Calculated properties

Within PET-MAD-S 1.6 (machine-learned potential), Hf3ZrRh2 [P4/mmm] is found to have an elastic constant C44 of 48.84 GPa, a Poisson's ratio (Hill average) of 0.353, a longitudinal speed of sound in a polycrystal of 3.687 km/s, a transverse speed of sound in a polycrystal of 1.758 km/s and an elastic Debye temperature of 220.4 K.
Within r2SCAN, Heusler FeCo2In [Fm-3m] is found to have a formation energy of 0.02 eV/atom.
As measured, unstrained GeO2 (P42/mnm) has a volume of 9.21 Å³/atom (diffraction). argutite (GeO₂) (+0.8% [001] uniaxial strain) was studied in SevenNet-l3i5 (machine-learned potential), where its volume equals 9.7 Å³/atom.
Within PBEsol, K2PdF3Br [Amm2] (remark: doubtful) is found to have a hole mass (harmonic mean over directions) of 1.668 m_e.
SnInAgTe₄ [#82] was studied in HSE06, where its calculated smallest direct gap equals 1.311 eV.
Within HSE06, Na4ZnAs2 [R-3m] is found to have a calculated band gap of 1.17 eV.
BaTiAs2S8 [P-3] was studied in r2SCAN, where its electron effective mass equals 1.30 m_e.
WLuO₄ [#65] was studied in PET-OMat-S (machine-learned potential), where its volume equals 13.0 Å³/atom.
Within PBEsol, HfRh2Zn [Fm-3m] is found to have a calculated band gap of 0.00 eV.
Within PET-OMat-S (machine-learned potential), CrFePt2Pd2Cu2 [C222] (remark: not the ground state) is found to have a transverse speed of sound in a polycrystal of 2.383 km/s and an elastic Debye temperature of 329.8 K.
Within PET-OMat-S (machine-learned potential), CuHf₃ [#123] (lattice fixed to that of Hf₃Pd) is found to have a lowest optical phonon at the zone centre (negative if imaginary) of 84.41 cm⁻¹.
Within PBEsol, Sn₃Ag₂Au₂Ba₂Ge [#5] is found to have a density of 8.753 g/cm³, a mean distance to the nearest neighbour of 2.848 Å, a lattice constant a of 6.739 Å, a lattice constant b of 11.05 Å, a lattice constant c of 6.692 Å and a β of the conventional cell of 90.04 °.
V₃WS₈ [#187] was studied in r2SCAN, where its density of states within about 0.4 eV of the Fermi level equals 0.206 states/eV per atom, its spin polarisation near the Fermi level equals -53.42 % and its largest spin moment on one atom equals 0.945 μB.
Within AM05, Cr₇Ta [#139] is found to have a density of states within about 0.2 eV of the Fermi level of 0.635 states/eV per atom.
AlGa₂P₃ [#20] was studied in HSE06, where its calculated band gap equals 2.31 eV.
Y2In [P63/mmc] (+2.4% uniaxial strain along [1-100]) was studied in PBEsol, where its calculated band gap equals 0.00 eV.